Computed values

When the NiRhB (012) surface in Pnma (no spin) is calculated with DFT (r2SCAN), the workfunction is 4.75 eV.
When ordered CdSe₀.₇₅S₀.₂₅ in R3m (temperature: 300) is calculated with hybrid DFT (HSE06), the highest principal lattice thermal conductivity at 300 K from the Peierls–Boltzmann equation with the HSE06 hybrid functional is 8.26 W m⁻¹ K⁻¹, the directionally averaged lattice thermal conductivity κ_L of the isotopically pure crystal at 300 K from the HSE06 phonon BTE is 8.34 W m⁻¹ K⁻¹, the HSE06-BTE ratio of four-phonon to total scattering for heat-conducting modes at T = 300 K is 33.9 %, the phonon mean free path at 50% cumulative lattice thermal conductivity at 300 K (BTE, HSE06) is 226.0 nm, the κ_lat (a axis, 300 K, HSE06 BTE) is 8.14 W m⁻¹ K⁻¹ and the bb component of the lattice thermal conductivity tensor at 300 K (BTE with HSE06 force constants) is 8.14 W m⁻¹ K⁻¹.
We ran r2SCAN with the coupling to phonons on NaSc₂S₃ in P-3m1 (spin-orbit: if heavy) and found that its r2SCAN electronic specific heat coefficient γ, including any spin-orbit correction is 5.34 mJ/(mol K²).
Measurements on ZnTe (F-43m) find a refractive index of 2.719 (at 2000 nm, 293 K, recommended fit to published measurements). We ran r2SCAN, of the electrons alone, at long wavelengths on hexagonal zinc telluride in P6₃mc and found that its double refraction is 0.029 and its real part of the refractive index is 2.764.
When Nb₃S₂ in I4/mmm is calculated with optB86b-vdW, the calculated E_g is 0.00 eV.
We ran r2SCAN+U with the gap of HSE06, with independent particles on In3GaTi2O10 in P21 and found that its film extinction coefficient at 248 nm is 0.66 and its refractive index n of the film at 248 nm is 3.02.
When the (11-20) surface of Sr3Rh(CN)3 in P63/m is calculated with DFT (r2SCAN), the surface energy σ is 0.65 J m⁻².
When ordered Mg₂In₂.₅Al₀.₅ in P4/m is calculated with DFT (r2SCAN), the atomic volume is 22.5 Å3/atom.
We ran DFT (r2SCAN) on Sr3ZnIn in Cmcm and found that its net magnetic moment μ is 0.00 Bohr magnetons per atom.
We ran DFT (r2SCAN) on zinc fluorogermanate in R-3 and found that its net magnetic moment μ is 0.00 Bohr magnetons per atom.
When SnGeO3 in R-3 is calculated with r2SCAN+rVV10, the atomic volume is 14.6 Å3/atom.
When Ca₃RuO₆ in R-3 is calculated with time-dependent r2SCAN, the position of the main maximum of −Im(1/ε) in TD-DFT is 36.7 eV.
When YTh₃ in C2/m is calculated with the Boltzmann equation for a metal (r2SCAN, scaled by Ziman's formula, with PBEsol's spin-orbit correction), the electrical resistivity due to phonon scattering at 77 K in the Ziman approximation, using r2SCAN with any correction for spin-orbit interaction is 10.23 μΩ-cm.
When the Fe₂CoPt₄Cu (001) surface in P4mm is calculated with DFT (r2SCAN), the surface energy σ is 1.82 J m⁻².
When ScZrCoSi₂ in C2/m is calculated with DFT (r2SCAN), the bulk modulus B_0 is 142 GPa.
When AsSe₂ in C2 is calculated with phonons at Γ and the response to a field (r2SCAN+rVV10), the ε_s (AMSET input) is 13.8 and the effective phonon energy for polar optical scattering is 19 meV.
We ran Boltzmann equation in r2SCAN on CsPrS₂ in R-3m and found that its fractional contribution of intermode tunnelling to κ_ph at T = 300 K from the phonon Boltzmann equation in r2SCAN is 2.07 %, its r2SCAN Boltzmann-transport lattice thermal conductivity anisotropy (highest/lowest direction) at 300 K is 1.55, its lowest directional κ_L at 300 K (r2SCAN) is 2.15 W m⁻¹ K⁻¹, its mean phonon Γ/ω at 300 K (r2SCAN BTE) is 1.87 % and its direction-averaged lattice contribution to the thermal conductivity at 300 K from Boltzmann transport theory at the r2SCAN level is 2.93 W m⁻¹ K⁻¹.
When the lanthanum aluminum germanide (110) surface in I4₁md is calculated with DFT (r2SCAN), the workfunction is 3.59 eV.
When BiGa₂S₄ in P4/nnc (temperature: 600, bands: hse06, doping: 19) is calculated with Boltzmann transport at a constant relaxation time (r2SCAN's bands fitted to HSE06's, with spin-orbit coupling), the thermoelectric power from the band structure alone for 10¹⁹ holes/cm³ at 600 K is 529 μV K⁻¹, the conductivity mass of holes (p = 10¹⁹ cm⁻³, T = 600 K) is 2.93 m0, the p-type complexity factor N_v*K* at 600 K and p = 10¹⁹ cm⁻³ is 1.1, the peak thermoelectric power factor (PF) for holes at 600 K with a constant relaxation time of 10 fs is 17.4 μW/(cm K²), the maximum p-type power factor along the best axis at 600 K (τ = 10 fs) is 32.6 μW/(cm K²) and the ratio of the maximum p-type power factor along the best axis to the worst-axis power factor at the same carrier concentration and 600 K is 2.9.
Measurements on Ge0.5Si0.5 (alloy, amorphous) find an optical gap of 1.43 eV (film, hydrogenated a-Si,Ge:H, about 50 at.% Ge, magnetron sputtered, Tauc plot). We ran hybrid DFT (HSE06) on zinc-blende Ge₀.₅Si₀.₅ and found that its calculated E_g is 1.08 eV.
When MoPd₇ in C2/m is calculated with DFT (r2SCAN), the ρ is 11.76 g/cm³, the energy above the convex hull of competing phases is 15 meV/atom, the cohesive energy is 4.37 eV/atom and the DOS at E_F is 0.88 per eV per atom.
We ran DFT (r2SCAN) on gamma-TiAl in P4/mmm and found that its energy width of the hyperbolic regime is 0.00 eV, its C* is 1, its perceptual lightness L* is 76.1, its a* (redness/greenness) is 1, its b* is 0.0 and its smallest eigenvalue of the plasma frequency tensor is 3.69 eV.
When Ca₄Bi₃ in I-43d is calculated with Meep, on r2SCAN, the WGP extinction ratio at 248 nm is 26.1 dB and the wire-grid polarizer transmittance at 248 nm is 47 %.
We ran r2SCAN, from the Fermi surface on Ti₃Nb in Pmmn and found that its ⟨ω_p⟩ is 3.93 eV.
We ran DFT (r2SCAN) on Ti₂WB₂ in P4/mbm and found that its ρ is 8.71 g/cm³, its energy above the convex hull of competing phases is 41 meV/atom, its cohesive energy is 6.62 eV/atom and its DOS at E_F is 0.43 per eV per atom.
When Lu₃Fe₇Co₂ in R-3m is calculated with DFT (r2SCAN), the net magnetic moment μ is 1.53 Bohr magnetons per atom.
We ran r2SCAN+U on Y₃VO₆ in Cmc2₁ (remark: the magnetic order is undecided) and found that its net magnetic moment μ is 0.20 Bohr magnetons per atom.
When Hf₂ZnSb₃ in P-4m2 is calculated with DFT (r2SCAN), the G-modulus is 55 GPa and the modulus of elasticity in tension is 138 GPa.
In experiments on YOF (rhombohedral, R-3m), the density is 5.23 g/cm³ (powder, X-ray density, X-ray diffraction). We ran DFT (r2SCAN) on tetragonal yttrium oxide fluoride and found that its ρ is 5.14 g/cm³, its energy above the convex hull of competing phases is 17 meV/atom and its cohesive energy is 6.81 eV/atom.
When Zr₂CO in C2/c is calculated with isotropic Eliashberg theory in r2SCAN, the superconducting transition temperature from isotropic Eliashberg theory is 2.6 K.
When Ba₆SnO₂ in C2/m is calculated with r2SCAN+rVV10, the ρ is 4.39 g/cm³, the energy above the convex hull of competing phases is 110 meV/atom, the cohesive energy is 3.95 eV/atom and the DOS at E_F is 0.38 per eV per atom.
We ran DFT (r2SCAN) on Sr₅Zn₆ in Cmmm and found that its G-modulus is 11 GPa and its modulus of elasticity in tension is 29 GPa.